First-principles data

Formula; Symmetry; Functional; Result; expt.
Co3In7; Im-3m, no. 229; DFT-r2SCAN; "theoretical density 8.16 g/cc; signed distance to the hull of all other phases (positive above) 49 meV/atom; atomization energy per atom 3.06 eV per atom; DOS at the Fermi level 0.40 per eV per atom"; -
CuFeNiS4; C2/m, no. 12; r2SCAN+rVV10; enthalpy of formation -0.41 eV per atom; -
Mg5Ni2O8; I4/mmm, no. 139; r2SCAN+U; "theoretical density 4.25 g/cc; signed distance to the hull of all other phases (positive above) 185 meV/atom; DOS at the Fermi level 0.43 per eV per atom"; -
MnO3V; Cc, no. 9; r2SCAN+U; net magnetic moment μ 0.00 Bohr magnetons per atom; -
Mo5Si2; Pmm2, no. 25; DFT-r2SCAN; net magnetic moment μ 0.00 Bohr magnetons per atom; -
BaCaPb2Sn2; P-3m1, no. 164; DFT-r2SCAN; "theoretical density 6.72 g/cc; signed distance to the hull of all other phases (positive above) 63 meV/atom; atomization energy per atom 3.25 eV per atom; DOS at the Fermi level 0.04 per eV per atom"; -
Co3Pd; Pm-3m; DFT-r2SCAN; enthalpy of formation 0.05 eV per atom; -
ScMnC2; P63/mmc; DFT-r2SCAN; V/N 10.6 Å^3/atom; -
InTiO3; Cmc21; r2SCAN+U; "theoretical density 4.84 g/cc; signed distance to the hull of all other phases (positive above) 118 meV/atom"; -
AlIrMn6; Amm2, no. 38; DFT-r2SCAN; "theoretical density 8.01 g/cc; signed distance to the hull of all other phases (positive above) 21 meV/atom; atomization energy per atom 4.02 eV per atom; DOS at the Fermi level 0.47 per eV per atom"; -
hexagonal Al4C4Si; -; DFT-HSE06; theoretical minimum direct energy gap 2.23 eV; smallest direct gap 3.2 eV (hexagonal wurtzite-type Al4C4Si, phase modulated spectroscopic ellipsometry)
rutile VO2; P42/mnm; r2SCAN+U; "theoretical density 4.67 g/cc; signed distance to the hull of all other phases (positive above) 30 meV/atom; DOS at the Fermi level 0.24 per eV per atom"; density 4.65 g/cm³ (C4 (rutile type))